Calculated properties

compound, symmetry, system, measured, method, remark, result
NiSe2, "C2/m, monoclinic", "+3.6% (001) biaxial strain, out-of-plane dimension fixed", -, BLYP, -, average DOS within approximately ±0.2 eV of the Fermi level 0.576 states/eV per atom
Cd3Zn2STe4, "Cm, monoclinic", -, -, HSE06, -, B0 45 GPa
LiAu2F4, "Fd-3m, cubic", -, -, r²SCAN, -, V/N 14.1 Å^3/atom
CaMgPd2Si2, P-3m1, -, -, HSE06, -, theoretical bandgap 0.00 eV
K2PdZn2Cl8, "C2/m, monoclinic", -, -, PBEsol, -, theoretical bandgap 1.77 eV
C4H8N2O4, "C2/m, monoclinic", 4 GPa, "C4H8N2O4 (C2/m): a = 8.205, b = 10.506, c = 4.146 Å (X-ray diffraction, on the paper's own axes)", HSE06+D3, doubtful: two programs disagree under rVV10, unit-cell parameter c 3.710 Å
RbNa2Bi, "Fm-3m, cubic", -, -, MACE-MPA-0 (machine-learned potential), -, V/N 33.3 Å^3/atom
YHfPt6, Cmmm, Cmmm order, -, r²SCAN, -, ΔEf -1.13 eV atom⁻¹
ZrMnRh2, P4/mmm, -, -, WC, -, average DOS within approximately ±0.4 eV of the Fermi level 0.475 states/eV per atom; maximum local spin moment 3.793 μ_B
Pb3Cd2S3Te2, "R3m, rhombohedral", -1.5% uniaxial deformation along [1-100], -, r²SCAN, -, theoretical bandgap 0.76 eV
Sr2FeZnO6, "Fm-3m, cubic", 6 GPa, -, SCAN, -, total magnetic moment per atom 0.40 Bohr magnetons per atom
Rb2CdPb, "Cmcm, orthorhombic", -, -, PBEsol, -, ΔEf -0.15 eV atom⁻¹
Pt5AlGe, "P4/mmm, tetragonal", -, -, HSE06, -, V/N 15.4 Å^3/atom
BaSi7P10, P1, -1.6% biaxial strain in the (001) plane, "BaSi7P10 (P1): a = 6.154, b = 8.042, c = 8.14 Å (single crystal, single-crystal X-ray diffraction, on the paper's own axes)", HSE06, -, a-axis lattice constant 6.095 Å; cell parameter along the b axis 7.995 Å; unit-cell parameter c 8.233 Å; density 2.975 g cm⁻³; average nearest-neighbor distance ⟨dNN⟩ 2.283 Å; shortest P nearest-neighbour distance 2.181 Å
PtAgF6, "R-3, rhombohedral", +2% uniaxial deformation along [1-100], -, r²SCAN, -, V/N 13.7 Å^3/atom
AuZnAs, "P-42m, tetragonal", -, -, HSE06, doubtful: it includes the strain energy of another functional's geometry, ΔEf 0.00 eV atom⁻¹